Computed values

wurtzite aluminum nitride (No. 186)
functional: GW (G0W0 from PBE)
theoretical smallest direct gap: 5.640 eV
lab value: band gap = 6.2 eV (wurtzite, 300 K, direct)

thortveitite-type yttrium pyrosilicate
functional: PBEsol
theoretical smallest direct gap: 4.709 eV

cubic LAO, pressurized to 12 GPa
functional: PBE+D4+SOC
theoretical smallest direct gap: 3.613 eV
lab value: LaAlO3 (R-3c) at ambient pressure: band gap = 5.6 eV (single crystal, optical measurement)

AlGa$_{5}$N$_{6}$ (No. 38), pressurized to 1 GPa
functional: rev-vdW-DF2
theoretical smallest direct gap: 1.413 eV